Within SevenNet-l3i5 (machine-learned potential), CdNRhSr2 (P4/mmm, #123) (uniaxially strained by -1% along [001]) is found to have an energy relative to the unstrained cell of 0.751 meV/atom and a uniaxial stress, positive in tension of -1.037 GPa.
CdCeCu2 (P6_3/mmc, #194) was studied in r2SCAN (remark: doubtful), where its energy of formation equals -0.1 eV per atom.
Within TPSS, GeTi (P6_3/mmc, #194) is found to have a volume of 21 Å³ per atom.
Within PET-OMat-S (machine-learned potential), Mo5Ru3Ni2 (Cm) (remark: without LO-TO splitting) is found to have a top optical phonon of 249 cm⁻¹.
HfSe2Te2Zr (P-3m1, #164) ((0001) biaxial strain, ε = -0.5%) was studied in r²SCAN+D3(BJ), where its strain normal to the (0001) plane equals 0.289 %.
Within HSE03, HfAgGe2 (P4/nmm) (remark: without LO-TO splitting) is found to have a top optical phonon of 207 cm⁻¹.
Experimentally, unstrained InTe (tetragonal TlSe-type, I4/mcm) has a band gap of 0.4 eV (77 K, scanning tunnelling spectroscopy). tetragonal InTe ((100) biaxial strain, ε = -1.6%) was studied in HSE06, where its calculated smallest direct gap equals 0.256 eV, its energy relative to the unstrained cell equals 2.771 meV/atom and its mean in-plane stress, positive in tension equals -0.850 GPa.
AlCa3FO4 (I4/mcm, #140) was studied in r2SCAN, where its mean electron mass equals 0.48 electron masses.
Within EAM (force field), AuFe2Zr3 (P4/mmm, #123) (remark: without LO-TO splitting) is found to have a top optical phonon of 236 cm⁻¹.
Within PBEsol, SrSe2 (Pnnm) is found to have a calculated band gap of 1.4 eV.
Mg4SSe3 (P-43m, #215) was studied in r2SCAN, where its bulk modulus equals 52 GPa.
Within PBEsol, Ba2F2Fe2OSe2 (I4/mmm, #139) is found to have a transverse speed of sound in a polycrystal of 2.393 km/s and an elastic Debye temperature of 301.4 K.